Calculated properties

## Ti3Mo3Al4 (space group Amm2)
PBEsol results
density of states within about 0.2 eV of the Fermi level: 0.434 states/eV per atom

## monoclinic tantalum niobium carbide Ta2Nb4C3 (space group C2/m), C2/m chemical order, 50% hetero-pairs
PBE results
density of states within about 0.2 eV of the Fermi level: 0.330 states/eV per atom

## α-quartz silicon dioxide, +2.4% strain along the [0001] axis, no transverse cell relaxation
SevenNet-0+D3(BJ) (machine-learned potential) results
energy relative to the unstrained cell: 2.193 meV/atom
uniaxial stress, positive in tension: 2.307 GPa

## NbTeF2 (space group P4/mmm)
WC results
remark: without LO-TO splitting
top optical phonon: 560 cm⁻¹

## cubic Ge3Sb4 (space group Fd-3m)
PBE results
calculated band gap: 0.0 eV

## CsVMo2O8 (space group P-3m1), +1.5% shear strain between [11-20] and [0001]
PBEsol results
net moment: 0.2 μB per atom

## trigonal Pt2S2SeTe (space group P3m1)
r2SCAN results
density of states within about 0.2 eV of the Fermi level: 0.585 states/eV per atom

## orthorhombic magnesium zinc oxide MgZn3O4 (space group Amm2), uniaxial [010] strain of -3.6%
PBEsol results
remark: doubtful
mean electronic relative permittivity: 4.556
long-wavelength refractive index (mean over directions): 2.135

## hexagonal barium strontium vanadium oxide BaSrV2O6 (space group P-6m2)
PBE results
remark: doubtful: it includes the strain energy of another functional's geometry
energy of formation: -2.8 eV per atom

## GaBP2 (space group P3m1), -1.6% biaxial strain in the (0001) plane
PBE+D3(BJ) results
calculated band gap: 0.0 eV

## arsenopyrite iron sulfarsenide, shear strain of +2.25% between the [100] and [010] directions
PBE results
mean electron mass: 2.79 electron masses

## rhombohedral InBN2 (space group R3m)
HSE06 results
calculated band gap: 1.9 eV

## HfTiNi2Sn2 (space group Pmn21), +3% biaxial strain in the (100) plane
r2SCAN results
calculated smallest direct gap: 0.289 eV

## monoclinic copper cadmium zinc oxide Cu2CdZnO4 (space group Cm)
PBE results
net moment: 0.2 μB per atom

## rhombohedral Sb2SeTe2 (space group R3m), uniaxial [11-20] strain of +2%
HSE06 results
calculated smallest direct gap: 0.588 eV
measured: unstrained Sb2SeTe2 (alloy, R-3m): band gap 0.38 eV (4.2 K, infrared transmission)

## NbP (space group I41md), +0.5% biaxial strain in the (100) plane
PBEsol results
remark: without LO-TO splitting
top optical phonon: 388 cm⁻¹
measured: unstrained NbP (I41md): highest zone-centre phonon 391 cm⁻¹ (single crystal, Raman at room temperature)